Calculated properties

| formula | space group | case | method | remark | result | experimental value |
|---|---|---|---|---|---|---|
| Li3Fe(BO3)2 | P21/c | - | r²SCAN+U | - | calculated least direct gap 2.82 eV | - |
| CaGaGeH | P3m1 | (11-20) surface plane | r²SCAN | - | surface energy 0.88 J/m² | - |
| AgSbTe | C2/m | - | r²SCAN+rVV10 | - | shear modulus 17 GPa; Young's modulus 43 GPa | - |
| CsBaI3 | Pnma | - | r²SCAN | - | density 4.26 g/cm³; energy above competing phases 11 meV/atom; cohesive energy 3.27 eV/atom | CsBaI3 (phase not stated): density 4.8 g/cm³ (single crystal, Eu-doped) |
| Ti3MoGa2 | P-3m1 | - | r²SCAN | - | net magnetic moment 0.00 μB per atom | - |
| NaBaTeF | P4/nmm | - | r²SCAN+rVV10 | - | density 4.71 g/cm³; energy above competing phases 14 meV/atom; cohesive energy 4.22 eV/atom | - |
| CaLaCrTiO6 | Pc | - | HSE06 | - | calculated least direct gap 3.85 eV | - |
| Cr4GeSe8 | F-43m | - | PBEsol+DMFT at 600 K with a fixed double counting, paramagnetic | - | paramagnet's gap by DMFT 0.0 eV; largest instantaneous local moment along one axis by DMFT 3.42 μB; lasting local moment by DMFT 3.19 μB | - |
| TiTa3C4 | Pm-3m | - | the RPA on formation and cohesion (on r²SCAN's orbitals) | - | cohesive energy by the RPA 7.98 eV per atom | - |
| Nd2(CN2)3 | R-3c | - | r²SCAN | 4f moments left out | net magnetic moment 0.00 μB per atom | - |
| LiBeN | P21/c | - | AFQMC on cohesion (with the RPA's size correction) | - | cohesive energy by AFQMC 4.33 eV per atom; share of the cohesive energy that comes from correlation 33 % | - |
| Y2Zr8O19 | P-4m2 | - | r²SCAN | - | calculated band gap 2.69 eV | Zr0.8Y0.2O1.9 (alloy, Fm-3m): optical gap 6.0 eV (direct allowed transition fit; aerosol-assisted CVD film, Tauc plot) |
| NaGaTe2 | I4/mcm | - | AFQMC on cohesion (with the RPA's size correction) | - | cohesive energy by AFQMC 2.92 eV per atom; share of the cohesive energy that comes from correlation 45.7 % | - |
| zircon-type YAsO4 | - | - | r²SCAN | - | net magnetic moment 0.00 μB per atom | - |
| Sr2ScTaO6 | P21/c | - | the RPA on formation and cohesion (on r²SCAN's orbitals) | - | cohesive energy by the RPA 6.48 eV per atom; formation energy by the RPA -3.50 eV per atom | - |
| Rb2WBr6 | Fm-3m | - | r²SCAN | - | net magnetic moment 0.00 μB per atom | - |
| ZrMnSi2 | Immm | - | r²SCAN | - | net magnetic moment 0.00 μB per atom | - |
| MnFeB3 | Cmcm | - | r²SCAN | - | largest atomic moment 2.81 μB; magnetisation 1.51 T; size of the spin polarisation at Fermi level 29 %; lead of parallel spins over the best other order 26 meV per magnetic atom | - |
| MoBr2Cl2 | P2/c | - | r²SCAN+D4 | - | formation energy -0.91 eV per atom | - |
| CoTeO3 | Pnma | - | HSE06 | - | calculated least direct gap 3.86 eV; density 6.44 g/cm³ | - |
| RaBrCl | Pnma | - | HSE06 | - | calculated least direct gap 5.75 eV; calculated band gap with spin-orbit coupling 5.57 eV | - |
| C4H7O4N7 | P-1 | - | r²SCAN+rVV10 | - | formation energy -0.12 eV per atom | - |
| Pd7Ga | Fm-3m | - | r²SCAN | - | bulk modulus 183 GPa | - |
| double perovskite Ba2LuNbO6 | - | - | TASK | - | calculated excess of the least direct gap over the band gap in TASK 0.00 eV | - |
| H5IO6 | P21/c | - | CCSD(T) on pairs of molecules (with Hartree-Fock, MP2 and D4 for the rest) | - | lattice energy by CCSD(T) 176 kJ/mol | - |
| TiVC2 | R-3m | - | r²SCAN | - | density 5.39 g/cm³; cohesive energy 6.91 eV/atom; states at Fermi level 0.40 per eV per atom | - |
| KNbS2 | P63/mmc | - | r²SCAN | - | density 4.04 g/cm³; energy above competing phases -5 meV/atom; cohesive energy 4.69 eV/atom | - |
| HgCr2O4 | Fd-3m | transition: Curie | HSE06 fit to orders | - | Curie-Weiss temperature by the fit to orders in HSE06 18 K | Curie-Weiss temperature -32 K (on a polycrystal) |
| CuS2 | Pnnm | - | r²SCAN+rVV10 | - | volume 16.1 Å³ per atom | CuS2 (P21): volume 15.46 Å³/atom (293 K, diffraction) |
| HfRh3 | Pm-3m | - | derived from ABINIT (r²SCAN) and from the RPA on formation and cohesion (on r²SCAN's orbitals) | - | disagreement between the RPA's formation energy and the functional's 0.051 eV per atom | - |
| Pt2Te3 | R-3m | - | optB86b-vdW | - | density 10.64 g/cm³; energy above competing phases -2 meV/atom; states at Fermi level 0.29 per eV per atom | - |
| PdGa2 | Fm-3m | (311) surface plane | r²SCAN | - | surface energy 0.93 J/m² | - |